Calculated properties

* Si: silicon with 1 H added and 2 Si removed, in charge state −1, structure 755d81: our DFT code (PBEsol) energy relative to the starting structure -1.20 eV
* tetragonal NaYF4 (sodium yttrium fluoride) (P4/nbm): r2SCAN crystallographic density Dx 3.96 g/cm3, crystal binding energy relative to isolated atoms 5.43 eV/atom [measured: NaYF4 (β, fluorite structure, Fm-3m): density = 3.87 g/cm³ (298 K)]
* orthorhombic InS (Pnnm): HSE06 calculated bandgap energy 1.80 eV [measured: band gap = 2.07 eV (orthorhombic, 4.2 K)]
* tetragonal Li3(SO4)F (P4/nmm), element: Li, temperature: 600, vacancies: 2: PET-MAD, by classical dynamics activation energy for Li diffusion with 2% Li vacancies from MD with a universal potential 0.38 eV
* Mg solute in Al under −0.5 GPa at T = 250 °C: our DFT code (LDA) (remark: positive pressure is hydrostatic tension) solute–vacancy exchange barrier 0.451 eV, relaxation volume V_rel of the solute atom 4.55 Å³, attempt frequency (ν*) 5.34 THz, base-10 logarithm of the solute diffusivity D in cm²/s -14.42
* Li2NiF4 (Cmmm): r2SCAN maximum on-site magnetic moment 1.69 μB, saturation magnetisation μ_0M_s 0.00 T, magnetic energy difference ΔE = E_other − EFM (lowest-energy other order) -1 meV per magnetic atom
* monoclinic InGaS3 (indium gallium sulfide) (Cc): HSE06 calculated bandgap energy 3.08 eV [measured: InGaS3 (P61): band gap = 2.73 eV (imaging spectroscopic ellipsometry)]
* orthorhombic La2SbO2 (Cmce): r2SCAN V/N 23.5 Å³ per atom
* HS–Si(O)–O–Si–CN dimer on a surface strained by +0.5%: PBE ΔE(strain + steric) 0.87 eV per dimer
* trigonal Cs3I2Cl (P-3m1): HSE06 calculated minimum direct energy gap 5.39 eV
* (001)-oriented tetragonal ZrNF surface (P-42_1m): HSE06, with the vacuum from r2SCAN+rVV10 IP (HSE06, most stable facet) 8.70 eV, E_vac − EC (HSE06) 5.59 eV
* (0001)-oriented hexagonal Hf4OS surface (P6_3/mmc): r2SCAN work function 3.94 eV
* (100)-oriented half-Heusler MgPdSb surface (F-43m): r2SCAN+rVV10 surface energy σ 1.23 J/m^2
* monoclinic KBaNiF7 (potassium barium nickel fluoride) (P2_1): r2SCAN+U magnetization M 0.00 μB per atom
* cubic intermetallic MgRu2Sn (Fm-3m): r2SCAN (remark: the magnetic order is undecided) maximum on-site magnetic moment 0.27 μB, saturation magnetisation μ_0M_s 0.10 T, absolute spin polarisation at the Fermi level 36 %, magnetic energy difference ΔE = E_other − EFM (lowest-energy other order) 3 meV per magnetic atom
* CN|Ge2Si1|H at −0.48% strain with 6×10¹² electrons per cm²: VASP (PBE, rigid bands) electric-field-induced band gap shift 71 meV, gate bias voltage -2.79 V, capacitance-equivalent thickness (CET) 1.84 nm